DFT results

r2SCAN+D3(BJ) run on antiperovskite Ba3SnO (Pm-3m, no. 221), point defect Te_Sn, 1 in 7 finished: substitution energy = -1.14 eV
DFT-HSE06 run on NiAg2Zn5(100) slab (I4/mmm, no. 139), 6.0 Å film finished: workfunction = 4.49 eV
DFT-PBEsol run on spinel CuCr2Se4 finished: magnetic moment per atom = 0.74 μB/atom; vs experimental value: saturation moment per atom 0.7186 μB (4.2 K, magnetometry)
DFT (LDA) run on RhPt2(001) slab (I41/amd, no. 141), 5.8 Å film finished: electronic density of states near the Fermi level (within about 0.2 eV) = 1.991 states/eV per atom
MVS run on scheelite-type ScVO4 (I41/a), Te substituting for Sc, 1 in 10 finished: total magnetic moment per cell = 0.951 μ_B, largest local magnetic moment (spin contribution) = 0.162 μ_B
DFT-r2SCAN run on Ga3P2As (P3m1, no. 156), point defect Ge_Ga (site 4 of 6), 1 in 18 finished: substitution energy = 1.80 eV
AM05 run on Ba4Sc3O10 (I4/mmm, no. 139) finished: electronic density of states near the Fermi level (within about 0.4 eV) = 0.968 states/eV per atom
DFT-PBEsol run on InGaNAs (Pmm2, no. 25), point defect Ga_i^{0}, 32-atom cell, from the pure elements finished: formation energy = 0.94 eV
DFT-r2SCAN run on mitrofanovite Pt3Te4 (R-3m, no. 166), point defect Nb_Pt (next to 6 Te), 1 in 12 finished: cell parameter a = 3.956 Å, length of lattice vector c = 38.85 Å, average distance from the dopant site to its 6 nearest neighbors = 2.822 Å, relative change in volume per atom = 3.068 %
PBEsol+DMFT run on CoI2O6(100) slab (P21, no. 4), 10.8 Å film finished: largest long-lived d-shell local moment in the paramagnetic state = 2.907 μ_B, maximum instantaneous local moment of a d shell = 2.928 μ_B
DFT-r2SCAN run on LaPdMnGe2 (I-4m2), neutral Pd-on-La antisite, 25-atom cell, from the pure elements finished: formation energy = 3.86 eV
DFT-r2SCAN run on Ta2NbCN2 (P3m1, no. 156), point defect Mo_Nb, 1 in 4 finished: electronic density of states near the Fermi level (within about 0.4 eV) = 0.365 states/eV per atom
DFT-r2SCAN run on Sc5RhAg4(101) slab (P4/mmm, no. 123), 13.0 Å film finished: mean nearest-neighbor separation = 2.814 Å, vertical distance between the film's topmost and bottommost nuclei = 12.64 Å, shortest interatomic distance = 2.524 Å
mBEEF run on Zr3NbC4 (Cmmm) finished: electronic density of states near the Fermi level (within about 0.4 eV) = 0.225 states/eV per atom
DFT-PBEsol run on L12 AgCu3 finished: electronic density of states near the Fermi level (within about 0.2 eV) = 0.308 states/eV per atom
HISS run on Sc2Se3(010) slab (Fddd, no. 70), 8.0 Å film finished: electron affinity (EA) = 3.93 eV
DFT-PBEsol run on Nb5Se4 (I4/m), Pb substituting for Nb (7-fold site), 1 in 15 finished: substitution energy = 3.32 eV
r2SCAN+D4 run on AcFI2, point defect Br_I in a sheet, 1 in 18 finished: electron affinity (EA) = 3.06 eV
MACE-MPA-0 (machine-learned potential) run on β-RbCO2, point defect He_i^{0}, 32-atom cell, from the pure elements finished: formation energy = 0.11 eV
DFT-PBEsol run on Hf3Mn2Ag (P4/mmm), Zn substituting for Ag, 1 in 4 finished: electronic density of states near the Fermi level (within about 0.4 eV) = 0.904 states/eV per atom
PET-OMat-S (machine-learned potential) run on Fe2Pd12ZnHg (I4/mmm) finished: transverse elastic wave velocity in the polycrystal = 2.021 km/s, Θ_D (elastic) = 273.1 K
r2SCAN+D3(BJ) run on ZrCl2I2 (P2/c, no. 13), point defect Br_Cl, 1 in 12 finished: cell parameter a = 6.465 Å, b = 8.882 Å, length of lattice vector c = 6.260 Å, average distance from the dopant site to its 2 nearest neighbors = 2.731 Å, relative change in volume per atom = 0.641 %
DFT-HSE06 run on Ag3PtF7 (Cm), neutral Ag vacancy (3-fold site), 33-atom cell finished: calculated width of the largest electronic gap close to E_F = 2.448 eV, calculated E_LUMO − E_HOMO = 0.481 eV, total magnetic moment per cell = 1 μ_B, largest local magnetic moment (spin contribution) = 0.403 μ_B
DFT-PBEsol run on M'-type YbTaO4(010) slab, 16.0 Å film (remark: 4f levels left out) finished: calculated band gap = 4.07 eV